{"compound": "Zn3NiTiSiO8", "space_group": "No. 160", "method": "PBE+U", "total magnetic moment per atom [μB per atom]": 0.1}
{"compound": "vacancy-ordered double perovskite Rb2SnCl6", "system": "(111) surface, 5.8 Å slab", "method": "DFT (r2SCAN)", "surface formation energy [J/m²]": 0.1}
{"compound": "GeSiN2O", "space_group": "No. 4", "system": "sulfur substituting for nitrogen (S_N) (next to 1 Ge and 2 Si), dopant: S, 12.5%", "method": "DFT (PBEsol)", "M_tot per cell [μB]": 1, "largest on-site spin moment [μB]": 0.135}
{"compound": "ordered SnS1.25Se0.75", "space_group": "No. 156", "system": "neutral tin-on-selenium antisite defect (Sn_Se) (site 3 of 3), simulation box of 36 atoms", "method": "PBE+D3(BJ)", "average outward movement of the atoms coordinating the defect site [Å]": 0.071, "maximum host-atom displacement [Å]": 0.638}
{"compound": "Cd2P3I", "space_group": "No. 15", "method": "DFT (PBE)", "remark": "doubtful: it includes the strain energy of another functional's geometry", "formation enthalpy [eV/atom]": -0.3}
{"compound": "AgPAsI", "space_group": "Pmm2", "method": "PBE+D3(BJ)", "average DOS within approximately ±0.2 eV of the Fermi level [states/eV per atom]": 0.370, "mean magnitude of the group velocity on the Fermi surface [10⁵ m/s]": 7.039}
{"compound": "WSSe", "space_group": "No. 164", "method": "PBE+D3(BJ)", "calculated smallest valence-to-conduction band gap at the same k-point [eV]": 1.713, "experimental value": "WSSe (alloy, P63/mmc): optical gap = 1.77 eV (1 layer, micro-photoluminescence peak)"}
{"compound": "ordered Mg0.25Zn0.75Cl2", "space_group": "No. 1", "method": "DFT (r2SCAN)", "formation enthalpy [eV/atom]": -1.5}